Calculated properties

Cu2MnSiS3Se (space group Cm), 5 GPa | DFT-LDA | largest spin moment on one atom 4.044 μB
Li6PO5Cl (space group F-43m) | DFT-LDA | volume 10.4 Å³/atom
CrRh4CuAl2 (space group P4/mmm) | r2SCAN meta-GGA | formation energy -0.64 eV/atom
Ga7AlP4Bi4 (space group R3m) | SevenNet-l3i5 (machine-learned potential) | formation energy -0.10 eV/atom
Mg4Bi3SbO14 (space group C2/m) | SevenNet-l3i5 (machine-learned potential) | formation energy -1.48 eV/atom
Heusler LuNi2Sn (space group Fm-3m) | r2SCAN meta-GGA | density 10.70 g/cm³ | mean distance to the nearest neighbour 2.746 Å | lattice constant a 6.342 Å | mean distance from the Lu site to its 8 nearest neighbours 2.746 Å [measured: a = 6.345 Å (diffraction)]
Mn2Rh3Sb (space group P-3m1), -1.5% (0001) biaxial strain | DFT (PBEsol) | strain normal to the (0001) plane 1.323 %
BaCo4O7 (space group P63/m) | r2SCAN meta-GGA (remark: not the ground state) | density of states within about 0.4 eV of the Fermi level 0.531 states/eV per atom | spin polarisation near the Fermi level -50.99 % | largest spin moment on one atom 2.739 μB
LuGa2Al2 (space group I4/mmm), -1% (001) biaxial strain | r2SCAN meta-GGA (remark: doubtful) | lattice constant c 11.22 Å
Hf3PtSe8 (space group P1), P1 order | r2SCAN+D3(BJ) (remark: doubtful: it includes the strain energy of another functional's geometry) | energy relative to the C2/m order 27.06 meV/atom
NbMoSiC3 (space group P3m1), P3m1 site ordering, fraction of unlike pairs = 14% | DFT (PBEsol) | volume 12.3 Å³/atom
ordered Cd0.5Mg0.5Se (space group P3m1), applied [11-20]–[1-100] shear of +1.2% | r2SCAN meta-GGA | energy relative to the unstrained cell 0.191 meV/atom | shear stress 0.185 GPa
Y3PSb2 (space group P-3m1) | HSE06 hybrid DFT (remark: without LO-TO splitting) | highest zone-center phonon 263 cm-1
Sc4BiSe3 (space group Pmmm), +2.4% uniaxial strain along [010], other dimensions held | PBEsol+SOC | density of states within about 0.2 eV of the Fermi level 0.604 states/eV per atom
Hf2TaS5Te (space group Cm) | r2SCAN+D3(BJ) | lattice constant a 18.61 Å | lattice constant b 3.573 Å | lattice constant c 6.177 Å | density 6.679 g/cm³ | mean distance to the nearest neighbour 2.531 Å | β of the conventional cell 91.06 °
FePt4PdSb (space group P4/mmm) | DFT (PBEsol) | magnetic moment 0.00 μB/atom